DFT results

Within revPBE+D3, CdGeP<sub>2</sub> chalcopyrite is found to have a static dielectric constant of 14.0. Experimentally, it has a static permittivity of 12.02 (chalcopyrite).
Within PBE0, orthorhombic BaI2 [Pnma] is found to have a volume of 43.3 Å³/atom. Experimentally, BaI2 (Pnma) has a volume of 42.18 Å³/atom (diffraction).
CsHoTe<sub>3</sub>Zn [Cmcm, #63] was studied in vdW-DF3-opt2, where its formation energy equals -1.10 eV/atom.
CdI2-type VCl2 [P-3m1] was studied in r2SCAN+rVV10, where its spin moment of V equals 2.42 μB.
Within rev-vdW-DF2, La<sub>5</sub>Si<sub>3</sub> [I4/mcm, #140] is found to have a lattice constant a of 7.978 Å and a lattice constant c of 13.709 Å. Experimentally, it has a = 7.95, c = 14.04 Å (Cr5B3 type).
Within LC-ωPBE, perovskite CoHoO<sub>3</sub> (r2SCAN+U relaxed structure) (remark: 4f levels left out) is found to have a calculated least direct gap of 8.41 eV.
Ca<sub>2</sub>MgO<sub>7</sub>Si<sub>2</sub> [P-42<sub>1</sub>m, #113] was studied in LDA, where its volume equals 12.2 Å³/atom. Measurements on Ca2MgO7Si2 (P-421m) find a volume of 12.93 Å³/atom (diffraction).
barite-type O<sub>4</sub>PbS was studied in PBEsol, where its lattice constant a equals 8.426 Å, its lattice constant b equals 5.395 Å and its lattice constant c equals 6.962 Å. As measured, O4PbS (Pnma) has a = 8.48 Å (synchrotron powder XRD, on the paper's own axes).
ilmenite CoO<sub>3</sub>Ti was studied in r2SCAN (remark: with HSE06's ε∞), where its highest phonon at Γ with LO-TO splitting equals 777 cm⁻¹.
Within B3LYP, corundum-type Ti2O3 [R-3c] (remark: in its own antiferromagnetic order) is found to have a magnetic moment of 0.00 μB/atom.
Within rev-vdW-DF2, Reuss's bound, as under hydrostatic pressure, AsFe<sub>2</sub> [P4/nmm, #129] is found to have a bulk modulus of 148 GPa. In the lab, it shows a bulk modulus of 168.6 GPa (high-pressure synchrotron X-ray diffraction).
Within vdW-DF2, FeGeH<sub>6</sub>O<sub>6</sub> [P1, #1] is found to have a volume of 8.3 Å³/atom.
hausmannite (Mn<sub>3</sub>O<sub>4</sub>) was studied in B3LYP, where its highest phonon at Γ with LO-TO splitting equals 702 cm⁻¹.
Within QSGW, CaO<sub>6</sub>Sr<sub>2</sub>W [P2<sub>1</sub>/c, #14] (r2SCAN-optimized structure) is found to have a calculated band gap of 6.42 eV. Measurements on CaO6Sr2W (P21/c) find a band gap of 3.51 eV (double perovskite, powder, optical gap quoted from earlier work).
VMoO5 [P4/n] was studied in r2SCAN+rVV10, where its volume equals 12.7 Å³/atom. In the lab, VMoO5 (P4/n) shows a volume of 13.30 Å³/atom (diffraction).
Within optB88-vdW, RbClO3 [R3m] is found to have a calculated least direct gap of 5.00 eV.